Simulation summary

We ran r²SCANh on Ca7(CN2)3F8 (R-3m, no. 166) and found that its computed band gap is 5.23 eV. When the thulium osmium hydride TmOsH5 (Cmcm, no. 63) is calculated with HSE06 hybrid DFT (remark: 4f levels left out), the computed band gap is 2.59 eV. When Na4Ba4CaCd3Ga4Se16 (I-4, no. 82) is calculated with r2SCAN meta-GGA, the computed band gap is 2.06 eV. We ran HSE06 hybrid DFT on Cs3AsTe3 (R3m, no. 160) and found that its computed band gap is 1.52 eV. When perovskite samarium scandate is calculated with DD-r²SCANH (remark: 4f levels left out), the computed band gap is 7.13 eV. Experiment gives SmScO3 (Pnma) a band gap of 5.55 eV (film, ellipsometry). We ran r2SCAN meta-GGA on Zn2SbAs (Pca21) and found that its computed band gap is 0.27 eV. We ran DD-RSH-CAM with spin-orbit coupling on Sb4SeS6 (P2) and found that its computed band gap is 1.36 eV. We ran r²SCAN+rVV10 on MgAl2GeN4 (Pmn21) and found that its computed band gap is 4.06 eV. When molybdenum disilicide (P6222, no. 180) is calculated with HSE06 hybrid DFT, the computed band gap is 0.40 eV. When the sodium cadmium phosphide Na4CdP2 (R-3m, no. 166) is calculated with r²SCAN+rVV10, the computed band gap is 1.15 eV. We ran HSE06 hybrid DFT on (ClF2)(PF6) (P-1, no. 2) and found that its computed band gap is 5.51 eV. We ran HSE06 hybrid DFT on GeTe (Cmc21) and found that its computed band gap is 0.93 eV. Measurements on GeTe (R3m) find an optical gap of 0.8 eV (crystalline, approximate absorption edge, probably Burstein-shifted above the true gap). When the barium ruthenium oxide BaRu2O6 (P-31m, no. 162) is calculated with HSE06 hybrid DFT, the computed band gap is 2.20 eV. We ran HSE06 hybrid DFT on NaTaO2 (P63/mmc) and found that its computed band gap is 2.31 eV. When NaAuS (C2/m) is calculated with HSE06 hybrid DFT, the computed band gap is 2.63 eV. When HgIn2Se3Br2 (C2, no. 5) is calculated with r²SCAN+rVV10, the computed band gap is 1.45 eV. When Cu15In4CrS20 (I-4) is calculated with r²SCAN+rVV10, the computed band gap is 0.00 eV. We ran HSE06 hybrid DFT on Rb2HgGe (Cmcm) and found that its computed band gap is 0.52 eV. We ran HSE06 hybrid DFT on ScPSe4 (P21, no. 4) and found that its computed band gap is 2.08 eV. We ran r²SCAN+rVV10 on Sr2RuC18H18Cl6 (P-3, no. 147) and found that its computed band gap is 1.39 eV. We ran HSE06 hybrid DFT on ordered Zr0.5Ti0.5RuRhAl (P-4m2, no. 115) and found that its computed band gap is 0.36 eV. When the calcium lead zirconium oxide CaPbZr2O6 (Pmc21, no. 26) is calculated with HSE06 hybrid DFT, the computed band gap is 4.46 eV. We ran r2SCAN meta-GGA on intermetallic V2Fe6Co (I4/mmm, no. 139) and found that its computed band gap is 0.00 eV. We ran HSE06 hybrid DFT on tristrontium aluminate (R-3c, no. 167) and found that its computed band gap is 5.06 eV. As measured, Sr3Al2O6 (Pa-3) has a band gap of 6.3 eV.